Cd2Zn4SeS5 (P1), +3% uniaxial strain along [001] / GGA-PBEsol / energy relative to the unstrained cell: 4.536 meV/atom / uniaxial stress, positive in tension: 2.310 GPa
S₂SnZn (C2/m) / HSE (remark: doubtful) / electron effective mass: 0.17 electron masses
ordered PtGe₀.₅Si₀.₅ (Pmn2₁) / PET-OMat-S (machine-learned potential) / formation energy: -0.6 eV per atom
tantalum phosphide (I4₁md), under biaxial strain of +1.6% in the (001) plane / DFT-LDA (remark: without LO-TO splitting) / highest zone-center phonon: 408 cm⁻¹; vs experiment: unstrained TaP (I41md): highest zone-centre phonon = 411 cm⁻¹ (single crystal, Raman at room temperature)
delta′-niobium nitride (P6₃/mmc), +0.8% axial strain in the [0001] direction / GGA-PBEsol (remark: without LO-TO splitting) / highest zone-center phonon: 653 cm⁻¹
BIn₃P₄ (Amm2) / SG4 / volume: 21 Å³ per atom
chromium diphosphide (P6₃/mmc) / PET-OMat-S (machine-learned potential) / elastic constant C44: 108.5 GPa / Poisson's ratio (Hill average): 0.267 / longitudinal speed of sound in a polycrystal: 7.110 km/s / transverse speed of sound in a polycrystal: 4.010 km/s / elastic Debye temperature: 545.1 K
AuO₂Sc (P6₃/mmc), ε_biax = +1% in the (0001) plane, all other strains zero / HSE / theoretical smallest direct gap: 3.061 eV